DFT results

orthorhombic TbPd3Au2 (Cmmm) by r²SCAN => volume 17 Å³/atom
hexagonal Sc5As4Te (P6_3/mmc) by r2SCAN+rVV10 => volume 21 Å³/atom
CoIr4 (R-3m) by r²SCAN => volume 14 Å³/atom
BaCaAlO3Cl (P4/nmm) by r²SCAN => volume 15 Å³/atom
Ag2TeSe (Cm) by r2SCAN+rVV10 => volume 26 Å³/atom
monoclinic PtAg5 (C2/m) by r²SCAN => volume 17 Å³/atom
Fe2B2O5 (P-1) by r2SCAN+U => volume 10 Å³/atom
orthorhombic SiNF (Pmn2_1) by r2SCAN+rVV10 => volume 11 Å³/atom
tetragonal PtGaO4 (I4_1md) by r²SCAN => volume 10 Å³/atom
cubic LiBa4Sb3O12 (Im-3m) by r2SCAN+rVV10 => volume 14 Å³/atom
rhombohedral manganese bismuth telluride (R-3m) by r2SCAN+rVV10 => volume 32 Å³/atom; vs measured: volume 31.69 Å³/atom (diffraction)
triclinic In3AsSe6 (P-1) by r²SCAN => volume 28 Å³/atom
rhombohedral CdInSbTe (R3m) by HSE06+D3 => volume 33 Å³/atom
Zr8BN7 (Fm-3m) by r²SCAN => volume 12 Å³/atom
tetragonal Ti2WB2 (P4/mbm), no spin by r²SCAN => volume 11 Å³/atom
triclinic ordered GeSe0.875S0.125 (P-1) by r2SCAN+rVV10 => volume 23 Å³/atom
orthorhombic Y3Zn2Al3 (Cmcm) by r²SCAN => volume 22 Å³/atom
tetragonal Sc4O3 (I4/mmm), no spin by r²SCAN => volume 13 Å³/atom
trigonal ZnReB4C16N16 (P-3m1) by r2SCAN+rVV10 => volume 15 Å³/atom
Ni2Ga3 (P-3m1) by r2SCAN+rVV10 => volume 13 Å³/atom; vs measured: volume 13.89 Å³/atom (diffraction)
rhombohedral Mg2MnWO6 (R3) by r²SCAN => volume 11 Å³/atom
CsCo3O6 (C2/m) by r²SCAN => volume 14 Å³/atom
Sr3AlGe2 (C2/m) by r²SCAN => volume 32 Å³/atom
monoclinic Ti3Ta2C4 (C2/m) by r²SCAN => volume 12 Å³/atom
tetragonal Fe11Co5 (P4/mmm) by r²SCAN => volume 11 Å³/atom
triclinic ZrMoO4 (P-1) by r²SCAN => volume 11 Å³/atom
orthorhombic Y4PtCu3 (Pmm2) by LDA => volume 20 Å³/atom
Ca2LaFe2GaO8 (Pm) by HSE06 => volume 12 Å³/atom
monoclinic K3GaTe3 (P2_1/c) by r2SCAN+rVV10 => volume 37 Å³/atom
trigonal Ba12La8Ti8Nb7SbO60 (P3m1) by r²SCAN => volume 13 Å³/atom
cubic Ba4TiSb4 (P-43n) by r2SCAN+rVV10 => volume 40 Å³/atom
monoclinic BiIn2O5 (C2/c) by r²SCAN => volume 14 Å³/atom